Simulation summary

At the PET-OMAD-S (machine-learned potential) level, AlGa₂As₂Sb in P3m1 shows an elastic constant C44 of 27.12 GPa, a Hill-averaged Poisson ratio of 0.272, a H_V (empirical estimate) of 4.688 GPa, a longitudinal wave velocity of the polycrystalline aggregate of 4.495 km s⁻¹, a transverse acoustic velocity v_T in polycrystalline form of 2.516 km s⁻¹ and a θ_D from elastic constants of 286.2 K. According to revTPSS, rocksalt hafnium nitride (-1.2% strain applied along the [111] axis) has a mean atomic volume of 11 Å³ per atom. In experiments on unstrained HfN (Fm-3m), the volume is 11.53 Å³/atom (diffraction). According to r2SCAN+D3(BJ), C₂₈H₃₀O₂S₂ in P-1 (external pressure of 3 GPa) has a unit cell dimension a of 4.622 Å, a b-axis lattice constant of 7.499 Å, a cell parameter along the c axis of 14.40 Å, a theoretical density of 1.557 g/cm3, an average nearest-neighbor distance of 1.164 Å and a minimum distance from S to its nearest neighbors of 1.693 Å. Measurements on C28H30O2S2 (P-1) find a = 5.118, b = 7.873, c = 15.815 Å (single crystal, 293 K, single-crystal X-ray diffraction, on the paper's own axes). According to HISS, Sn3HfSSe7 in Cm (+0.5% uniaxial strain along [010]) has a theoretical min. direct gap of 1.197 eV. At the r²SCAN level, NbNaS₂ in P-6m2 shows a theoretical energy band gap of 0.7 eV. According to GGA-PBEsol, Al₃NiCuPt₃ in I4mm (+2% equibiaxial strain in (100)) has a mean atomic volume of 14 Å³ per atom. At the HSEsol level, ZnLaMg₂Sb₃ in P6₃/mmc shows a theoretical energy band gap of 0.7 eV. At the GGA-PBEsol level, NaLaAg2Cl6 in R3 (at 6 GPa) (remark: doubtful: it relaxed to a cell whose proportions differ from the given one's by over 8%) shows an effective mass of electrons of 0.48 m₀. At the r²SCAN level, InCuS in R-3m shows a theoretical density of 5.210 g/cm3, an average nearest-neighbor distance of 2.342 Å, a unit cell dimension a of 6.111 Å, a cell parameter along the c axis of 24.88 Å and a mean radius of the first coordination shell around the sulfur site of 2.144 Å. At the r²SCAN level, V3W2 in C2/m shows a θ_D from elastic constants of 308.1 K. At the TM level, Ga₃ZnIr₄Ca₂ in P-4m2 (remark: doubtful: the cell isn't fully relaxed) shows a mean atomic volume of 18 Å³ per atom. According to MACE-MPA-0+D3(BJ) (machine-learned potential), Cu₂SrO₂ in I4₁/amd ((100) in-plane biaxial strain of +3%, no out-of-plane cell relaxation) has a strain-induced change in total energy of 16.68 meV atom⁻¹ and an average in-plane stress (tensile positive) of 5.523 GPa. According to WC+SOC, a sheet of Re₂S₂SeTe (at the lattice parameters of W₂S₂SeTe) (remark: doubtful) has a work function Φ of 4.8 eV. According to GGA-PBEsol, CuGe₂Bi₃ in Cc (external pressure of 1 GPa) has a mean atomic volume of 30 Å³ per atom. At the r²SCAN level, BaMn2PSb in I4mm (no spin) shows a theoretical energy band gap of 0.0 eV. According to GGA-PBEsol, ilmenite-type zinc metastannate in R-3 (sheared by +1.5% between the [11-20] and [0001] axes) has a theoretical min. direct gap of 1.541 eV. As measured, unstrained ZnSnO3 (R-3) has a band gap of 3.7 eV (powder, optical absorption). At the HSE level, Cu₂Pt₃ in R-3m shows a lowest optical-branch frequency at the BZ center (negative for an imaginary mode) of 37.50 1/cm. At the SCAN level, Nb₃Si₂ in P4/mbm (external pressure of 15 GPa) shows a theoretical energy band gap of 0.0 eV. At the rev-vdW-DF2 level, WNb₂TaTe₈ in P-6m2 shows an average DOS within approximately ±0.4 eV of the Fermi level of 0.638 states/eV per atom. According to GGA-PBEsol, Mo₂CaSrO₈ in I-4 has an effective mass of electrons of 2.65 m₀. According to HSE, BiInKCs in R3m has a mean atomic volume of 45 Å³ per atom. At the mTASK level, Nb₂WS₆ in P-6m2 (external pressure of 1.5 GPa) shows a theoretical energy band gap of 0.0 eV. According to PET-OMat-S (machine-learned potential), Pd₁₀VTa in C2/m has an E_form of -0.3 eV/atom. At the MACE-MPA-0 (machine-learned potential) level, Ir₂W in C2/m shows a K_0 of 360 GPa.